DFT results

formula  space group  case  theory  result  experimental value
Hg3S2Te(010) slab  Cc, No. 9  6.5 Å film  Stillinger-Weber (force field)  surface energy 0.54 J/m^2  -
Cr4Al5  I4/mmm  -  PBEsol+DMFT  calculated band gap 0.00 eV  -
tetragonal strontium titanium oxide  -  Te-for-Ti substitution, 1 in 8  r2SCAN+D3(BJ)-ATM  calculated widest gap in the density of states around EF 1.148 eV; calculated energy separation between the highest filled and lowest empty states 0.213 eV  SrTiO3 (perovskite, I4/mcm): band gap 3.25 eV (single crystal, 8 K, time-gated photoluminescence)
CrNiN2(110) slab  I-42d, No. 122  7.6 Å film  SevenNet-l3i5 (machine-learned potential)  surface energy 1.11 J/m^2  -